PBEsol predicts that monoclinic La3AgO6 in No. 10 has an atomic volume of 15.1 Å3/atom. MS1 gives tetragonal LaTeCl in No. 129 an atomic volume of 28.9 Å3/atom. r2SCAN predicts that monoclinic AgHg2InSe2S2 in No. 8 has an atomic volume of 27.0 Å3/atom. r²SCAN+SOC gives tetragonal AgGa4AlS8 in No. 111 an atomic volume of 21.8 Å3/atom. PBEsol predicts that rhombohedral NiCo3Si4 in No. 146 has an atomic volume of 10.7 Å3/atom. MACE-MPA-0 (machine-learned potential) predicts that orthorhombic RhCu2 in No. 71 has an atomic volume of 12.9 Å3/atom. SOGGA11 gives SrTlGaP2 in C2/m an atomic volume of 25.7 Å3/atom. r2SCAN predicts that cubic NaBaIrH6 in No. 216 has an atomic volume of 13.1 Å3/atom. HSE06 gives trigonal Ir2NiSi6 in No. 164 an atomic volume of 14.4 Å3/atom. In experiments on ZrTe (P-6m2), the volume is 23.68 Å³/atom (diffraction). r²SCAN+rVV10 gives hexagonal zirconium monotelluride in No. 187 an atomic volume of 24.0 Å3/atom. SevenNet-0 (machine-learned potential) predicts that tetragonal BaSrCa2Sb2O in No. 107 (-3.6% isotropic strain within the (001) plane) has an atomic volume of 29.3 Å3/atom. PBEsol predicts that tetragonal MnCd3Se4 in No. 111 (remark: doubtful: two programs disagree under PBEsol) has an atomic volume of 27.0 Å3/atom. HSE06 predicts that tetragonal Ta3TiRh2 in No. 99 has an atomic volume of 16.3 Å3/atom. PET-OMat-S (machine-learned potential) gives rhombohedral CuAlSn2O6 in No. 146 (P = 8 GPa) an atomic volume of 10.8 Å3/atom. SevenNet-l3i5+D3(BJ) (machine-learned potential) predicts that rhombohedral ordered In0.8Ga0.2P0.4Sb0.6 in No. 160 (-2% isotropic strain within the (0001) plane) has an atomic volume of 29.0 Å3/atom. optB88-vdW predicts that triclinic ordered NbOI0.5Br1.5 in No. 1 (uniaxial [010] strain of +2%) has an atomic volume of 24.3 Å3/atom. Experimentally, unstrained RuSn2 (I4/mcm) has a volume of 19.37 Å³/atom (diffraction). BEEF-vdW predicts that tetragonal RuSn2 in No. 140 (-1% isotropic strain within the (110) plane) has an atomic volume of 20.1 Å3/atom. In the lab, NbZn3 (Pm-3m) shows a volume of 15.22 Å³/atom (diffraction). PET-OMAD-S (machine-learned potential) gives L12 NbZn3 an atomic volume of 14.6 Å3/atom. vdW-DF3-opt2 predicts that trigonal RbZnInBr6 in No. 149 has an atomic volume of 33.8 Å3/atom. PBEsol predicts that tetragonal TaRuCu in No. 107 has an atomic volume of 14.3 Å3/atom. PBEsol predicts that VMnGa in I4mm has an atomic volume of 12.3 Å3/atom. WC gives quaternary Heusler MnCoNiAl an atomic volume of 11.6 Å3/atom. vdW-DF-C09 gives monoclinic SrBi2O4 in No. 12 an atomic volume of 17.5 Å3/atom. MS-B86bl predicts that cubic PtGaGe in No. 216 has an atomic volume of 17.6 Å3/atom. HSE06 gives Cs2PdBr3Cl in Amm2 an atomic volume of 42.6 Å3/atom. HSEsol+SOC predicts that tetragonal La2NiZnC in No. 123 has an atomic volume of 20.6 Å3/atom. PBEsol gives tetragonal Mg2ScSn in No. 123 (+1.2% isotropic strain within the (001) plane) an atomic volume of 21.6 Å3/atom. HSE06 gives monoclinic SbTe5 in No. 10 (+1% isotropic strain within the (001) plane) an atomic volume of 32.8 Å3/atom. MACE-MPA-0+D3(BJ) (machine-learned potential) gives rhombohedral MgAcGeBr in No. 166 (P = 1 GPa) an atomic volume of 28.6 Å3/atom. HSE06 gives tetragonal La4Y4BiSb3 in No. 107 an atomic volume of 31.5 Å3/atom. As measured, Ti3Cu4 (I4/mmm) has a volume of 13.86 Å³/atom (diffraction). HSE06 gives tetragonal Ti3Cu4 in No. 139 an atomic volume of 13.9 Å3/atom. r²SCAN+SOC predicts that trigonal BaSr2ZrAl2O9 in No. 164 (-0.5% isotropic strain within the (0001) plane) has an atomic volume of 12.2 Å3/atom.